GW (G0W0@r²SCAN) gives Ba2SiO3(CO3) (P21) (start: r²SCAN) a computed energy gap of 7.84 eV.

DFT-PBE gives SrCu₂O₄ (I4₁/a, #88) a D_calc of 5.31 g cm⁻³, an energy above the lowest-energy combination of other phases of -109 meV atom⁻¹ and a cohesive energy per atom of 4.29 eV/atom.

DFT-r2SCAN predicts that YPdSb₂ (P4/nmm, #129) (treated as non-magnetic) has a mean atomic volume of 23.5 Å^3/atom.

DFT-r2SCAN gives Li₂FePdO₄ (I4̄m2, #119) a computed energy gap of 0.00 eV.

DFT-PBE predicts that LaUIr₂Si₆ (P4mm, #99) has a D_calc of 8.75 g cm⁻³, an energy above the lowest-energy combination of other phases of 23 meV atom⁻¹, a cohesive energy per atom of 5.95 eV/atom and a DOS at EF of 0.72 per eV per atom.

DFT-r2SCAN gives elpasolite K₂NaCrF₆ a maximum on-site magnetic moment of 2.39 μ_B, a spontaneous magnetization of 0.00 T and an energy change from FM to the most stable non-FM ordering of 0.0 meV per magnetic atom.

DFT-r2SCAN gives BaPb2BrF5 (P4/nmm) a mean atomic volume of 19.2 Å^3/atom.

r²SCAN+rVV10 predicts that PdBrCl (P1̄, #2) has an energy above the lowest-energy combination of other phases of 38 meV atom⁻¹.

DFT-HSE06 gives Lu2OSe2 (Pnma) a computed energy gap of 2.68 eV.

DFT-r2SCAN predicts that CoMnS₂ (P3m1, #156) has a formation enthalpy of -0.78 eV/atom.

r²SCAN+rVV10 predicts that KMgI₃ (R3̄, #148) has a D_calc of 3.76 g cm⁻³, an energy above the lowest-energy combination of other phases of 50 meV atom⁻¹ and a cohesive energy per atom of 2.78 eV/atom.

r²SCAN+U predicts that MnV₂O₅ (C2/c, #15) has a computed energy gap of 0.08 eV.

DFT-r2SCAN predicts that Li₂GeTeO₆ (P3̄1c, #163) has a D_calc of 4.93 g cm⁻³ and a cohesive energy per atom of 4.37 eV/atom.

r²SCAN+rVV10 gives SnCl₂ (Pmn2₁, #31) a D_calc of 3.68 g cm⁻³, an energy above the lowest-energy combination of other phases of 34 meV atom⁻¹ and a cohesive energy per atom of 3.21 eV/atom. When SnCl2 (Pnma) is measured, the cohesive energy is 207.9 kcal/mol (atomization energy from thermochemical data). When SnCl2 (phase not stated) is measured, the density is 3.95 g/cm³ (orthorhombic).

DFT-r2SCAN predicts that Ba₂AlTaN₄ (I4̄, #82) has a total magnetic moment per atom of 0.00 μB per atom.

DFT-r2SCAN predicts that LiHfIrSn (F4̄3m, #216) has an energy above the lowest-energy combination of other phases of -90 meV atom⁻¹.

r²SCAN+rVV10 gives ZnCl2 (Pna21) a computed energy gap of 4.61 eV.

DFT-r2SCAN predicts that K₂S₂O₅ (P2₁/m, #11) has a D_calc of 2.34 g cm⁻³, an energy above the lowest-energy combination of other phases of 104 meV atom⁻¹ and a cohesive energy per atom of 4.12 eV/atom. In the lab, K2S2O5 (P21/m) shows a density of 2.34 g/cm³ (K0_1 type).

r²SCAN+U predicts that CrTiTaO₆ (P4₂nm, #102) has a D_calc of 6.48 g cm⁻³ and an energy above the lowest-energy combination of other phases of -1 meV atom⁻¹.

DFT-r2SCAN gives La₂NiCoO₆ (P2₁/c, #14) a maximum on-site magnetic moment of 0.92 μ_B, a spontaneous magnetization of 0.10 T and a magnitude of the spin polarization at the Fermi level of 76 %.

DFT-r2SCAN predicts that SrSi2 (P63/mmc) has a mean atomic volume of 23.0 Å^3/atom. Measurements on SrSi2 (P4332) find a volume of 23.04 Å³/atom (diffraction).

r²SCAN+rVV10 predicts that HfWTe (P4/nmm, #129) has a D_calc of 12.53 g cm⁻³, an energy above the lowest-energy combination of other phases of 238 meV atom⁻¹, a cohesive energy per atom of 6.19 eV/atom and a DOS at EF of 0.26 per eV per atom.

DFT-PBE gives Cs₂RuO₂Cl₄ (I4/mmm, #139) a formation enthalpy of -1.31 eV/atom.

r²SCAN+rVV10 predicts that rock-salt PbPo has a D_calc of 9.54 g cm⁻³, an energy above the lowest-energy combination of other phases of -143 meV atom⁻¹ and a cohesive energy per atom of 3.11 eV/atom. Experimentally, it has a density of 9.6 g/cm³ (halite).

RPBE gives rock-salt LaS (Fm-3m) (compare: elements) a RPBE band gap of 0.00 eV. As measured, it has a band gap of 0 eV (a metal, no gap).

DFT-r2SCAN predicts that KPt₂Si₂ (I4/mmm, #139) has a total magnetic moment per atom of 0.00 μB per atom.

DFT-PBE gives LiF a D_calc of 2.56 g cm⁻³ and a cohesive energy per atom of 4.33 eV/atom. When it is measured, the density is 2.64 g/cm³ (single crystal, 295.4 K) and the cohesive energy is 849 kJ/mol, or 4.4 eV per atom (298 K, enthalpy of atomization at 25 C).

r²SCAN+U gives Cs₂CrF₄ (Cmce, #64) a computed lowest direct bandgap of 2.53 eV.

DFT-r2SCAN predicts that MgCrAs₂ (P3̄m1, #164) has a formation enthalpy of -0.48 eV/atom.

diffusion Monte Carlo on cohesion (with LDA's fixed nodes, against r²SCAN+rVV10) gives Be3P2 (Ia-3) a change in cohesive energy on going from DFT to diffusion QMC of -0.43 eV/atom.

r²SCAN+U gives LaVO₃ (Imma, #74) a formation enthalpy of -3.26 eV/atom.

diffusion Monte Carlo on cohesion (with LDA's fixed nodes, against r²SCAN+rVV10) gives BaAlSiH (P3m1, #156) a change in cohesive energy on going from DFT to diffusion QMC of -0.25 eV/atom.